Within r2SCAN meta-GGA, a (1 0 0)-oriented tetragonal Al₂Co₂Ti surface (I4mm, No. 107) (11.2 Å film) is found to have a specific surface energy of 2.27 J m-2.
HfTiO4 (I41md) was studied in r2SCAN meta-GGA, where its E_form equals -3.52 eV per atom. In experiments on HfTiO4 (orthorhombic alpha-PbO2 type, disordered, Pbcn), the formation enthalpy is -2034 kJ/mol (powder, 298 K, oxide-melt solution calorimetry with tabulated oxide enthalpies).
Within HSE06 hybrid DFT, a neutral Zn_Ga center in monoclinic GaZnAg₃Mg (P2₁/m, No. 11) (36-atom cell, from the pure elements) (remark: doubtful: it includes the strain energy of another functional's geometry) is found to have a defect formation energy of 0.02 eV.
Within r2SCAN+D3(BJ)-ATM, tetragonal AgSrO₂ (P4/mmm, No. 123) is found to have a DOS within ~0.4 eV of E_F of 0.150 states/eV per atom.
A neutral La-on-Hf antisite in NaLaHf2O6 (Imm2) (30-atom cell, from the pure elements) was studied in r2SCAN meta-GGA, where its defect formation energy equals 5.04 eV.
Within MEAM (force field), tetragonal Ni₂Co₅Mn₃ (P4mm, No. 99) (remark: not the ground state) is found to have an elastic tensor component C44 of 82.23 GPa and a ν (Hill average) of 0.329.
Within r2SCAN0, Ni substituting for Co (3-fold site) in Rb5Co2O4 (P-1) (1 in 8) (remark: doubtful) is found to have a calculated largest spacing between adjacent energy levels near the Fermi level of 3.311 eV.
Within HISS, a (112̄0)-oriented rhombohedral ordered In₀.₄Al₀.₆P₀.₆Sb₀.₄ surface (R3m, No. 160) (8.3 Å film) (remark: doubtful: it includes the strain energy of another functional's geometry) is found to have a specific surface energy of 0.57 J m-2.
TaVCo (Ima2) was studied in WC (remark: doubtful: it includes the strain energy of another functional's geometry), where its enthalpy of mixing ΔH_mix from the I4/mcm end members Ta₂Co and V₂Co equals 29.04 meV per atom.
triclinic Si₂₇PC₄ (P1, No. 1) (middle pair) was studied in HSE06 hybrid DFT, where its DOS within ~0.4 eV of E_F equals 0.103 states/eV per atom.
Within DFT (PBEsol), monoclinic ordered K₀.₅Rb₀.₅CdIrCl₆ (C2, No. 5) (remark: doubtful) is found to have an electron effective mass of 4.24 m0.
The (11-20) surface of Pb4CdSTe4 (R-3m) (8.8 Å film) was studied in HSE06 hybrid DFT, where its specific surface energy equals 0.15 J m-2.
Within optPBE-vdW, a F_O center in trigonal Al₃La₉O₂ (P3̄m1, No. 164) (1 in 4) is found to have a DOS within ~0.4 eV of E_F of 1.016 states/eV per atom.
monoclinic ordered CdS₀.₂Te₀.₃Se₀.₅ (Pm, No. 6) was studied in r2SCAN meta-GGA, where its E_form equals -0.68 eV per atom.
Within DFT (PBEsol), the (101) surface of Ti3Nb2Ru5 (P4/mmm) (9.0 Å film) is found to have a DOS within ~0.2 eV of E_F of 0.726 states/eV per atom.
Within PBEsol+D3, a (1 0 0)-oriented tetragonal ordered ZnS₀.₈Te₀.₂ surface (I4̄, No. 82) (8.7 Å film) is found to have a calculated minimum direct energy gap of 1.851 eV.